C6HBr2N3O6 [C2] was studied in PET-MAD-S 1.6+D3(BJ) (machine-learned potential), where its mean atomic volume equals 14.0 Å³/atom. Experiment gives it a volume of 14.61 Å³/atom (296 K, diffraction).

InGa4P4Sb [Imm2] (-2% biaxial strain in the (001) plane) was studied in r2SCAN, where its mean atomic volume equals 22.2 Å³/atom.

hexagonal Fe3Ge ((0001)-plane biaxial strain: -2.4%) was studied in SevenNet-0 (machine-learned potential), where its mean atomic volume equals 11.6 Å³/atom. As measured, unstrained Fe3Ge (P63/mmc) has a volume of 12.21 Å³/atom (diffraction).

Zn4P6N12S [I-43m] was studied in r2SCAN, where its mean atomic volume equals 11.8 Å³/atom.